Calculated properties

compound & space group & case & functional & remark & result & experiment \\
\hline
Cs4Cu3Ag & Pmm2 & +2% biaxial strain in the (001) plane & PET-OMat-S (machine-learned potential) & - & cell volume per atom 41.5 Å³/atom & - \\
cubic BSbO₄ & #216 & - & HSE06 hybrid DFT & - & theoretical VBM–CBM gap 4.25 eV & - \\
trigonal TaWSe₃Te & #156 & - & OFR2 & doubtful: it includes the strain energy of another functional's geometry & heat of formation -0.57 eV atom⁻¹ & - \\
orthorhombic Ga₄S₄TeSe & #44 & - & r2SCAN+D3(BJ) & - & electron effective mass m* 0.45 m₀ & - \\
rhombohedral In₇P₅As₂ & #160 & - & HSE06 hybrid DFT & - & theoretical VBM–CBM gap 0.88 eV & - \\
delafossite silver indium oxide & - & - & HSE06 hybrid DFT & - & theoretical Eg (direct) 2.614 eV & smallest direct gap = 3.0 eV (3-layer polytype, powder, diffuse reflectance) \\
monoclinic AgHg₂InS₄ & #8 & - & PET-OMat-S (machine-learned potential) & - & bulk modulus K 48 GPa & - \\
trigonal Ca₂PbS₃ & #164 & - & HSE06 hybrid DFT & - & theoretical VBM–CBM gap 2.82 eV & - \\
triclinic Cu₂Al₂S₂TeSe & #1 & - & r2SCAN meta-GGA & - & unit cell dimension a 5.552 angstrom; length of lattice vector b 5.558 angstrom; c-axis length 6.702 angstrom; density ρ 4.427 g/cm³; avg. NN distance rNN 2.338 angstrom & - \\
tetragonal Ti₂ZnGa & #123 & - & r2SCAN meta-GGA & - & heat of formation -0.40 eV atom⁻¹ & - \\
orthorhombic Cd₂HgMgS₄ & #25 & - & HSE06 hybrid DFT & - & density ρ 4.827 g/cm³; avg. NN distance rNN 2.502 angstrom; unit cell dimension a 4.134 angstrom; length of lattice vector b 8.238 angstrom; c-axis length 5.838 angstrom; mean distance between the magnesium site and the 4 closest atoms 2.461 angstrom & - \\
tetragonal gallium mononitride & #136 & - & vdW-DF2 & - & theoretical VBM–CBM gap 2.03 eV & GaN (P63mc): band gap = 3.4 eV (bulk) \\